{"compound": "TiSe2", "space_group": "Pbcn", "system": "-0.8% biaxial strain in the (001) plane", "method": "rMS-RPBEl", "remark": "doubtful: the gap is so narrow that the bands may be crossed or inverted", "calculated band gap [eV]": 0.04, "experimental value": "unstrained TiSe2 (1T, normal state (1x1x1), P-3m1): band gap 0.08 eV (300 K, ARPES)"}
{"compound": "ZrMoSe3Te", "space_group": "P3m1", "system": "+0.5% biaxial strain in the (0001) plane", "method": "r2SCAN+rVV10", "strain normal to the (0001) plane [%]": -0.279}
{"compound": "orthorhombic VMoSi2", "space_group": "Pmm2", "method": "DFT-PBEsol", "bulk modulus [GPa]": 195}
{"compound": "half-Heusler TiFeTe", "method": "PET-OMAD-S (machine-learned potential)", "remark": "without LO-TO splitting", "top optical phonon [cm⁻¹]": 241}
{"compound": "rhombohedral La2NiTe", "space_group": "R-3m", "system": "using the La2PtTe cell parameters", "method": "DFT-r2SCAN", "remark": "without LO-TO splitting", "top optical phonon [cm⁻¹]": 135}
{"compound": "orthorhombic BaSr2S3", "space_group": "Immm", "method": "DFT-HSE06", "remark": "doubtful", "mean electron mass [electron masses]": 0.42}
{"compound": "wurtzite GaAs", "space_group": "P63mc", "method": "DFT-r2SCAN", "calculated smallest direct gap [eV]": 0.942, "experimental value": "GaAs (cubic, F-43m): band gap 1.35 eV"}
{"compound": "tetragonal Li2MgSiSe4", "space_group": "I-4", "method": "DFT-r2SCAN", "remark": "doubtful", "hole mass (harmonic mean over directions) [m_e]": 1.122}
{"compound": "InAl4N2P3", "space_group": "R3m", "system": "+3% biaxial strain in the (10-10) plane", "method": "SevenNet-l3i5 (machine-learned potential)", "remark": "without LO-TO splitting", "top optical phonon [cm⁻¹]": 640}
{"compound": "tetragonal Ta2Pd", "space_group": "I4/mmm", "method": "revTPSS", "density of states within about 0.2 eV of the Fermi level [states/eV per atom]": 0.895, "mean Fermi velocity [10⁵ m/s]": 3.898}
{"compound": "trigonal Sc6O", "space_group": "P-31m", "system": "under 2 GPa", "method": "optB88-vdW", "volume [Å³ per atom]": 20.0}
{"compound": "tetragonal Cs5AuO2Te", "space_group": "P4/mmm", "method": "DFT-r2SCAN", "remark": "doubtful", "hole mass (harmonic mean over directions) [m_e]": 1.947}
{"compound": "triclinic Sn3STe3Se2", "space_group": "P1", "method": "HSE06+D3(BJ)", "remark": "doubtful: it includes the strain energy of another functional's geometry", "energy of formation [eV per atom]": -0.19}
{"compound": "cubic K2VMnF6", "space_group": "Fm-3m", "method": "PBEsol+U", "volume [Å³ per atom]": 14.5}
{"compound": "tetragonal V2Ru3", "space_group": "I4/mmm", "method": "RPA@r2SCAN", "energy of formation [eV per atom]": -0.17}
{"compound": "trigonal InSnSb", "space_group": "P3m1", "method": "OFR2", "volume [Å³ per atom]": 28.4}
{"compound": "tetragonal KLiMg2As2", "space_group": "P4mm", "method": "rMGGAC", "hole mass (harmonic mean over directions) [m_e]": 0.776}
{"compound": "monoclinic KAlS2", "space_group": "C2/c", "method": "r2SCAN+D3(BJ)", "hole mass (harmonic mean over directions) [m_e]": 2.371}
{"compound": "tetragonal NbVW", "space_group": "P4/nmm", "method": "MACE-MPA-0 (machine-learned potential)", "lowest optical phonon at the zone centre (negative if imaginary) [cm⁻¹]": 59.55}
{"compound": "orthorhombic Fe2Pd4CuPt", "space_group": "Cmmm", "system": "under 16 GPa", "method": "DFT-r2SCAN", "density of states within about 0.2 eV of the Fermi level [states/eV per atom]": 0.484, "spin polarisation near the Fermi level [%]": -36.49, "largest spin moment on one atom [μB]": 3.459}
{"compound": "LaPdIn2", "space_group": "Cmcm", "method": "DFT-r2SCAN", "density [g/cm³]": 8.273, "mean distance to the nearest neighbour [Å]": 2.873, "lattice constant a [Å]": 4.681, "lattice constant b [Å]": 10.80, "lattice constant c [Å]": 7.545, "mean distance from Pd to its 9 nearest neighbours [Å]": 2.977, "experimental value": "a = 4.638, b = 10.743, c = 7.464 Å (X-ray diffraction, on the paper's own axes)"}
{"compound": "trigonal BaLaPd2Ga2", "space_group": "P-3m1", "method": "DFT-HSE06", "energy of formation [eV per atom]": -0.81}
{"compound": "Ba2In3Sn", "space_group": "Cm", "system": "on the lattice of Sr2In3Sn", "method": "r2SCAN+SOC", "density of states within about 0.2 eV of the Fermi level [states/eV per atom]": 0.384}
{"compound": "wurtzite CdO", "space_group": "P63mc", "method": "DFT-HSE06", "calculated smallest direct gap [eV]": 1.102, "experimental value": "CdO (rocksalt, Fm-3m): smallest direct gap 2.3 eV (optical band gap)"}